When a neutral Bi vacancy (VBi) (site 3 of 4) in Bi₂SbTe₃ (P3m1) (36-atom simulation cell, with respect to the elemental phases) is calculated with PBE+D3(BJ), the defect formation energy is 1.69 eV. We ran DFT (PBEsol) on the CoNi₂Cu (110) surface (Pmm2) (t_film = 4.0 Å) and found that its E_surf is 2.11 J/m^2. We ran MACE-MPA-0 (machine-learned potential) on the TiIrO₄ (010) surface (Cmmm) (t_film = 6.5 Å) and found that its E_surf is 0.57 J/m^2. We ran DFT (PBEsol) on a thin film exposing the (001) face of PbTe (roughly 10 angstroms thick) and found that its conduction band minimum below the vacuum level is 3.77 eV. When ordered GaP₀.₂₅As₀.₅Sb₀.₂₅ (Pmm2) is calculated with MACE-MPA-0 (machine-learned potential), the formation enthalpy is -0.30 eV per atom. We ran PET-MAD-S 1.6 (machine-learned potential) on TiV₂MoSi₈ (Pmm2) and found that its B0 is 151 GPa. We ran r2SCAN meta-GGA on the bcc K (001) surface (t_film = 13.0 Å) and found that its D(E) averaged from about 0.2 eV below to about 0.2 eV above EF is 0.762 states/eV per atom. When V₂CO₂ (I4̄m2) is calculated with r2SCAN+rVV10, the magnetization M is 0.36 Bohr magnetons per atom. We ran DFT (PBEsol) on the layered α-LiAlO₂ (112̄0) surface (t_film = 5.6 Å) and found that its E_surf is 2.12 J/m^2. When an isolated sheet of ordered MoSe₀.₇₅S₀.₂₅Te is calculated with DFT-LDA (remark: doubtful), the conduction band minimum below the vacuum level is 4.54 eV. When half-Heusler LiZnP is calculated with DFT (PBE), the lattice parameter a is 5.747 Å, the theoretical density is 3.614 g cm⁻³, the average nearest-neighbour interatomic distance is 2.489 Å and the average distance from P to its 8 nearest neighbors is 2.489 Å. As measured, it has a = 5.751 Å (powder, X-ray diffraction). When ordered Hf₀.₅Ti₀.₅O₂ (I4̄m2) is calculated with WC, the calculated direct band gap is 2.507 eV. When ordered Al₀.₂₅Ga₀.₇₅P₀.₅As₀.₅ (Pm) is calculated with LAK (remark: doubtful: it includes the strain energy of another functional's geometry), the mixing energy relative to Al₂PAs and Ga₂PAs in the Pmc21 structure is 1.219 meV/atom. When Ce substituting for Al in GaAlO3 (R32) (1 in 8) is calculated with HSE06 hybrid DFT, the calculated widest gap in the density of states around EF is 3.329 eV, the calculated HOMO-LUMO gap is 1.768 eV, the total spin moment ms of the cell is 1 μB and the max. atomic spin moment ms is 0.890 μB. As measured, GaAlO3 (alloy, R-3c) has a band gap of 6.45 eV (film, XPS energy-loss onset). When AlB₂N₃ (I4̄m2) is calculated with DFT (PBEsol), the lattice parameter a is 2.707 Å and the unit-cell parameter c is 11.92 Å. We ran LAK on Si5C3Ge2 (I-4m2) and found that its D(E) averaged from about 0.4 eV below to about 0.4 eV above EF is 0.084 states/eV per atom. When a thin film exposing the (001) face of W (around 8 angstroms thick, outermost tungsten swapped out for indium) is calculated with RPBE, the workfunction is 4.30 eV. We ran DFT (PBE) on a neutral C interstitial in Ti2AlN (P63/mmc) (32-atom cell) and found that its D(E) averaged from about 0.4 eV below to about 0.4 eV above EF is 0.478 states/eV per atom. When a B-on-Si substitution (BSi) (site 3 of 5) in PbSi₅C₆ (P3m1) (site fraction 1/15) is calculated with revPBE (remark: doubtful), the total spin moment ms of the cell is 0.174 μB and the max. atomic spin moment ms is 0.017 μB. When Si substituting for Al in Al2GaB3N3P3 (P-62m) (1 in 6) is calculated with PBE+D3(BJ), the lattice parameter a is 5.478 Å, the unit-cell parameter c is 6.385 Å, the average bond length at the dopant site (3 nearest neighbors) is 1.702 Å and the change in average atomic volume is -3.501 %. We ran BLYP on Zn substituting for B in beta-CaB2H8 (P42/m) (25% Zn) (remark: doubtful) and found that its total spin moment ms of the cell is 0.200 μB and its max. atomic spin moment ms is 0.044 μB. When a Si-on-Al substitution (SiAl) (next to 4 Ag and 8 Al) in AgAl₃ (P4/mmm) (-1% equibiaxial strain parallel to (001), Si doping level 16.7%) is calculated with LAK, the D(E) averaged from about 0.4 eV below to about 0.4 eV above EF is 0.323 states/eV per atom. When the B2 RhAl (110) surface (Pm3̄m) (t_film = 8.5 Å) is calculated with DFT (PBE), the D(E) averaged from about 0.2 eV below to about 0.2 eV above EF is 0.427 states/eV per atom. When TaVNb₂O₁₀ (Pm) is calculated with TPSS (remark: doubtful: it includes the strain energy of another functional's geometry), the mixing energy relative to TaNbO₅ and VNbO₅ in the P2/m structure is 2.773 meV/atom. We ran r2SCAN meta-GGA on a neutral W vacancy (VW) in WCrO₄ (P4̄2₁m) (24-atom simulation cell) and found that its total spin moment ms of the cell is 2 μB and its max. atomic spin moment ms is 2.595 μB. When the Au₂CuSn₃ (101̄0) surface (P3̄m1) (t_film = 11.1 Å) is calculated with r2SCAN meta-GGA (remark: doubtful: it includes the strain energy of another functional's geometry), the E_surf is 0.73 J/m^2. We ran DFT (PBE) on In2GaAlO6 (Cm) and found that its average distance from Ga to its 4 nearest neighbors is 1.960 Å and its average distance from In to its 4 nearest neighbors is 2.132 Å. When the AlVC₂ (112̄0) surface (R3m) (t_film = 6.5 Å) is calculated with PET-MAD-S 1.6+D3(BJ) (machine-learned potential), the E_surf is 2.26 J/m^2. When the TaVRu₂ (110) surface (P4/mmm) (t_film = 6.2 Å) is calculated with DFT (PBEsol), the workfunction is 4.77 eV. We ran MACE-MPA-0 (machine-learned potential) on the beta-Ga₂O₃ (110) surface (C2/m) (t_film = 9.0 Å) (remark: doubtful: the cells may differ in a second way, such as a distortion that only some of them made, so their differences needn't come from the stated change) and found that its E_surf is 1.31 J/m^2. We ran r2SCAN meta-GGA on the Pt₃Ni₄ (100) surface (C2/m) (t_film = 16.0 Å) and found that its workfunction is 5.10 eV. We ran DFT (PBEsol) on a neutral Sn vacancy (VSn) in ordered Sn₀.₅Ge₀.₅Se₀.₅Te₀.₅ (R3m) (28-atom simulation cell) and found that its average outward displacement of the defect's nearest neighbors is 0.131 Å and its largest displacement magnitude among host-lattice atoms is 0.174 Å.